DFT results

| compound | space group | case | functional | result | lab value |
|---|---|---|---|---|---|
| ordered Hf₀.₂Zr₀.₈Co | P4/mmm, no. 123 | - | DFT-PBEsol | DOS near EF (about ±0.4 eV) 1.018 states/eV per atom | - |
| Nb1 Rh3 | Pm3̄m, no. 221 | antimony at the niobium position, 25% Sb doping | LDA+SOC | DOS near EF (about ±0.4 eV) 0.725 states/eV per atom | - |
| ordered Ge₀.₅Si₅.₅C | R3m, no. 160 | oxygen at the carbon position (site 1 of 2), site fraction 1/6 | BEEF-vdW | DOS near EF (about ±0.4 eV) 0.164 states/eV per atom | - |
| Co2 Mo1 Nb1 Ta2 | Fmm2, no. 42 | - | DFT-r2SCAN | DOS near EF (about ±0.4 eV) 0.889 states/eV per atom | - |
| In1 Pt7 | Fm3̄m, no. 225 | germanium at the indium position, site fraction 1/4 | DFT-HSE06 | DOS near EF (about ±0.4 eV) 0.790 states/eV per atom | - |
| Mn1 Sn2 | I4/mcm, no. 140 | calcium at the manganese position, 12.5% Ca doping | DFT-PBEsol | DOS near EF (about ±0.4 eV) 0.623 states/eV per atom; spin polarisation in the vicinity of the Fermi level -17.38 %; total spin magnetic moment of the cell 15.13 Bohr magnetons; maximum atom-resolved spin moment 3.011 Bohr magnetons | - |
| Mo1 Ta3 W3 | Cm, no. 8 | - | SG4 | DOS near EF (about ±0.4 eV) 0.644 states/eV per atom | - |
| B13 Nb14 S1 | C2, no. 5 | - | DFT-PBEsol | DOS near EF (about ±0.4 eV) 0.317 states/eV per atom | - |
| Au2 Ge1 Sb1 | R3̄m, no. 166 | neutral germanium-on-antimony antisite, 28-atom supercell | DFT-HSE06 | DOS near EF (about ±0.4 eV) 0.396 states/eV per atom | - |
| Ga1 Pd1 Y2 | P4/mmm, no. 123 | germanium at the gallium position, site fraction 1/8 | DFT-HSE06 | DOS near EF (about ±0.4 eV) 0.442 states/eV per atom | - |
| Ge4 Pd3 Rh1 Y2 | P4̄m2, no. 115 | - | r2SCAN+D3(BJ)-ATM | DOS near EF (about ±0.4 eV) 0.460 states/eV per atom | - |
| CrIr3 | Pm-3m | V substituting for Cr, 1 in 8 | DFT-PBEsol | DOS near EF (about ±0.4 eV) 0.759 states/eV per atom; spin polarisation in the vicinity of the Fermi level 35.14 %; total spin magnetic moment of the cell 8.536 Bohr magnetons; maximum atom-resolved spin moment 1.673 Bohr magnetons | - |
| Al2AsSb | R-3m | Sn substituting for Sb, 1 in 13 | DFT-r2SCAN | DOS near EF (about ±0.4 eV) 0.311 states/eV per atom | - |
| Pt4Cu3Al3 | P3m1 | neutral Pt vacancy (next to 5 Al, 3 Cu and 3 Pt), 30-atom cell | DFT-HSE06 | DOS near EF (about ±0.4 eV) 0.287 states/eV per atom | - |
| CsUCuSe3 | Cmcm | neutral Cu-on-U antisite, 36-atom cell | DFT (LDA) | DOS near EF (about ±0.4 eV) 0.860 states/eV per atom; spin polarisation in the vicinity of the Fermi level 89.64 %; total spin magnetic moment of the cell 7 Bohr magnetons; maximum atom-resolved spin moment 1.696 Bohr magnetons | - |
| Hf1 O8 Ti1 W2 | Imm2, no. 44 | - | TM | DOS near EF (about ±0.4 eV) 0.416 states/eV per atom | - |
| Y2Au3Zn4Al | P-4m2 | - | DFT-PBEsol | DOS near EF (about ±0.4 eV) 0.461 states/eV per atom | - |
| Ga6 Rh4 Y1 | P6̄m2, no. 187 | - | DFT-HSE06 | DOS near EF (about ±0.4 eV) 0.309 states/eV per atom | - |
| Mg4NiPtS8 | C2/m | - | MS2 | DOS near EF (about ±0.4 eV) 0.282 states/eV per atom | - |
| Ag4TeSe5 | I4/m | - | LAK | DOS near EF (about ±0.4 eV) 0.532 states/eV per atom | - |
| Ag2 Rh1 Sr5 | P1̄, no. 2 | - | r2SCAN+SOC | DOS near EF (about ±0.4 eV) 0.599 states/eV per atom | - |
| Co1 Ni1 P4 W2 | P3̄m1, no. 164 | neutral missing nickel atom, 32-atom supercell | DFT-HSE06 | DOS near EF (about ±0.4 eV) 0.237 states/eV per atom | - |
| Cu3 Zr1 | C2/m, no. 12 | neutral copper-on-zirconium antisite (16-fold site), 36-atom supercell | DFT-r2SCAN | DOS near EF (about ±0.4 eV) 0.750 states/eV per atom | - |
| Al1 C1 Hf3 | Cmcm, no. 63 | - | HSE12s | DOS near EF (about ±0.4 eV) 0.424 states/eV per atom | - |
| Al1 C1 Ta2 | Cmcm, no. 63 | - | SOGGA | DOS near EF (about ±0.4 eV) 0.335 states/eV per atom | - |
| Ca1 Ir1 P1 | P2₁3, no. 198 | - | DFT (LDA) | DOS near EF (about ±0.4 eV) 0.238 states/eV per atom | - |
| CsCl-type PdIn | - | iron at the palladium position, site fraction 1/16 | r2SCAN+rVV10 | DOS near EF (about ±0.4 eV) 0.327 states/eV per atom; spin polarisation in the vicinity of the Fermi level -4.30 %; maximum atom-resolved spin moment 2.583 Bohr magnetons | - |
| C15 TiCo₂ | Fd3̄m, no. 227 | germanium at the titanium position, 12.5% Ge doping | DFT-HSE06 | DOS near EF (about ±0.4 eV) 0.493 states/eV per atom; spin polarisation in the vicinity of the Fermi level -5.76 %; total spin magnetic moment of the cell 17.57 Bohr magnetons; maximum atom-resolved spin moment 1.915 Bohr magnetons | - |
| NiCr2O4 | I41/amd | - | BEEF-vdW | DOS near EF (about ±0.4 eV) 1.006 states/eV per atom; spin polarisation in the vicinity of the Fermi level 2.51 %; maximum atom-resolved spin moment 2.689 Bohr magnetons | NiCr2O4 (Fddd): ordered moment = 1.83 μB (for Ni, 2 K, neutron powder diffraction) |
| N6 Ru1 Ti3 Zr2 | C2/m, no. 12 | - | SG4 | DOS near EF (about ±0.4 eV) 0.608 states/eV per atom | - |
| Pd1 Ru1 Si4 | R3̄m, no. 166 | - | HSEsol | DOS near EF (about ±0.4 eV) 0.317 states/eV per atom | - |
| Al2 Fe1 Mn1 | P4/mmm, no. 123 | - | DFT-PBEsol | DOS near EF (about ±0.4 eV) 0.896 states/eV per atom; spin polarisation in the vicinity of the Fermi level -44.40 %; maximum atom-resolved spin moment 2.176 Bohr magnetons | - |